Task: estimate the MS2 result for cubic Hf3N4 [I-43d].
Answer: elastic stiffness coefficient c$_{33}$ 475 GPa, elastic stiffness coefficient c$_{44}$ 144 GPa and elastic stiffness coefficient c$_{66}$ 144 GPa

Experimentally, Br3 Cs1 Mn1 (P63/mmc) has a C33 of 39.3 GPa (single crystal, 298 K, ultrasonic phase comparison) and a C44 of 2.9 GPa (single crystal, 298 K, ultrasonic phase comparison).
Q: What does AM05 give for Br3 Cs1 Mn1 [P6$_3$/mmc]?
A: The elastic stiffness coefficient c$_{33}$ is 33.4 GPa, the elastic stiffness coefficient c$_{44}$ is 1.8 GPa and the elastic stiffness coefficient c$_{66}$ is 6.3 GPa.

When CoSb2O6 (P42/mnm) is measured, the ordered moment is 3.3 μB (for Co, give or take 0.2, extrapolated to 0 K, by neutron diffraction).
Task: estimate the AM05 result for trirutile CoSb$_2$O$_6$.
Answer: spin magnetic moment μ$_S$ on the cobalt atom 2.47 μ_B

As measured, Pd2Si (P-62m) has a formation enthalpy of -240.2 kJ/mol, or -0.8297 eV/atom.
Q: What does r2SCAN0 give for palladosilicide (Pd$_2$Si)?
A: The ΔH$_f$ is -0.86 eV/atom.

Q: What does DFT-PBE give for C1 Re2 [P6$_3$/mmc]?
A: The cell volume per atom is 11.7 Å^3/atom.

Q: What does DD-r2SCANH give for B6 Cl1 K3 O10 [R3m] (on the r2SCAN structure)?
A: The theoretical minimum direct energy gap is 9.24 eV.

In the lab, Cu2CdGeS4 (Pmn21) shows a = 7.692, b = 6.555, c = 6.299 Å (diffraction, on the paper's own axes).
Q: What does vdW-DF-cx give for wurtzite-stannite Cu2CdGeS4 [Pmn21]?
A: The lattice parameter a is 7.672 Å, the cell parameter along the b axis is 6.510 Å and the cell parameter along the c axis is 6.278 Å.

Measurements on Li2Te (Fm-3m) find a formation enthalpy of -85 kcal/mol (298 K).
Task: estimate the PET-MAD (a learned potential that was trained on r2SCAN), at its own relaxed structure and not DFT's result for antifluorite Li2Te [Fm-3m].
Answer: ΔH$_f$ -1.21 eV/atom